When triclinic Mg3PdAl4(HPO4)4(PO4)4·8H2O (space group P1, #1) is calculated with hybrid DFT (HSE06), the theoretical electronic band gap is 3.72 eV.

When orthorhombic ZrSn2S4 (space group Pbam, #55) is calculated with hybrid DFT (HSE06), the theoretical electronic band gap is 0.95 eV.

When rhombohedral Mg3Ta2O8 (space group R-3m, #166) is calculated with hybrid DFT (HSE06), the theoretical electronic band gap is 6.01 eV.

We ran DD-r²SCANH with spin-orbit coupling on defect chalcopyrite zinc aluminum telluride and found that its theoretical electronic band gap is 2.46 eV.

We ran DFT (r2SCAN) on Cs2TeO4 (space group Pnma) and found that its theoretical electronic band gap is 3.78 eV.

When InPS4 (space group I-4) is calculated with hybrid DFT (HSE06), the theoretical electronic band gap is 3.46 eV. In experiments on it, the band gap is 3.44 eV.

We ran DD-RSH-CAM on Mg6SiO8 (space group Fm-3m) and found that its theoretical electronic band gap is 8.99 eV.

When rhombohedral Sn2BiTe (space group R-3m, #166) is calculated with r²SCAN+rVV10, the theoretical electronic band gap is 0.00 eV.

When monoclinic Hf6C5 (space group C2/m, #12) (no spin) is calculated with DFT (r2SCAN), the theoretical electronic band gap is 0.00 eV.

When double perovskite La2MgGeO6 is calculated with hybrid DFT (HSE06), the theoretical electronic band gap is 6.00 eV.

We ran HSE06+D3 on trigonal Pb2Sb2Te4S (space group P-3m1, #164) and found that its theoretical electronic band gap is 0.40 eV.

When trigonal tungsten hexaazide (W(N3)6) (space group P-3, #147) is calculated with r²SCAN+rVV10, the theoretical electronic band gap is 2.06 eV.

When rhombohedral CdAlSbTe (space group R3m, #160) is calculated with hybrid DFT (HSE06), the theoretical electronic band gap is 1.78 eV.

We ran hybrid DFT (HSE06) on monoclinic Na2Sn2Se3 (space group P21/c, #14) and found that its theoretical electronic band gap is 1.57 eV.

When beta-antimony tribromide is calculated with HSE06+D3, the theoretical electronic band gap is 3.80 eV.

We ran r²SCANh on triclinic Sr7RhRu8F48 (space group P1, #1) and found that its theoretical electronic band gap is 1.73 eV.

When rhombohedral Ba3Sr4O7 (space group R-3m, #166) is calculated with DD-RSH-CAM with spin-orbit coupling, the theoretical electronic band gap is 5.39 eV.

We ran hybrid DFT (HSE06) on CdAl4As4S (space group Pmn21) and found that its theoretical electronic band gap is 2.28 eV.

We ran hybrid DFT (HSE06) on rhombohedral Ba2BiNbO6 (space group R-3, #148) and found that its theoretical electronic band gap is 3.11 eV. In the lab, Ba2BiNbO6 (double perovskite, R-3) shows a band gap of 2.8 eV (film, 300 K, UV-vis-NIR absorption).

We ran HSEsol on orthorhombic BiSc15Mo8O48 (space group Fmm2, #42) and found that its theoretical electronic band gap is 2.52 eV.

We ran hybrid DFT (HSE06) on Pb27TiSn8Te36 (space group Pmm2) and found that its theoretical electronic band gap is 0.68 eV.

When tetragonal Cu2BeSnTe4 (space group I-4, #82) is calculated with hybrid DFT (HSE06), the theoretical electronic band gap is 0.75 eV.

We ran hybrid DFT (HSE06) on orthorhombic rubidium peroxide (Rb2O2) (space group Immm, #71) and found that its theoretical electronic band gap is 3.39 eV.

We ran hybrid DFT (HSE06) on Ag8In7HfTe8Se8 (space group C2) and found that its theoretical electronic band gap is 0.00 eV.